First-principles data

crystal; space group; system; lab value; method; result
V5Cr2Li5O12; P1, triclinic; -; -; r2SCAN+U; total magnetic moment per atom 0.00 Bohr magnetons per atom
D03 CoFe3 (331); -; -; -; r2SCAN; surface energy σ 2.78 J/m²
ZnSrO2; Pnma, orthorhombic; -; -; r2SCAN; compression modulus 104 GPa
2H-BaNiO3; P63/mmc; -; -; r2SCAN; "density ρ 6.13 g/cc; energy relative to competing phases -106 meV per atom; E_coh 5.00 eV/atom"
Ni4MgTh; F-43m, cubic; -; -; r2SCAN; "density ρ 9.33 g/cc; energy relative to competing phases -27 meV per atom; E_coh 4.73 eV/atom; density of states at the Fermi level 0.36 per eV per atom"
BaCuO4; P-1, triclinic; -; -; r2SCAN+U; "maximum local magnetic moment 0.33 μB; magnetisation μ_0M 0.00 T"
AuIrBa6; C2, monoclinic; -; -; anisotropic Eliashberg theory in r2SCAN; r2SCAN superconducting critical temperature from the anisotropic Eliashberg equations 0.0 K
Ge2TeSe; R3m; temperature: 300; Ge2TeSe (alloy, R3m): thermal conductivity 1 W/(m K) (300 K, less the electrons' part); Boltzmann equation in r2SCAN+rVV10; "average κ_L at room temperature (BTE, r2SCAN) 2.38 W/m-K; lattice thermal conductivity along the least conductive direction at room temperature (BTE, r2SCAN) 1.37 W/m-K; lattice thermal conductivity anisotropy ratio κ_max/κ_min at room temperature (BTE, r2SCAN) 2.10; mean relative phonon linewidth at room temperature (BTE, r2SCAN) 2.56 %; ratio of coherence conductivity κ_c to total lattice thermal conductivity κ_L at room temperature (BTE with the r2SCAN functional) 6.80 %"
NaZn2InTe4; I-42m; -; -; an optimally tuned hybrid with spin-orbit coupling; theoretical band gap E_g 1.97 eV
GeAs2Te4; R-3m; -; -; r2SCAN+D4; total magnetic moment per atom 0.00 Bohr magnetons per atom
K3C4S; R-3m; -; -; r2SCAN+rVV10; formation enthalpy -0.47 eV/atom
Ta2WSb; P42/mmc; -; -; r2SCAN+rVV10; "shear modulus 114 GPa; elastic modulus 293 GPa"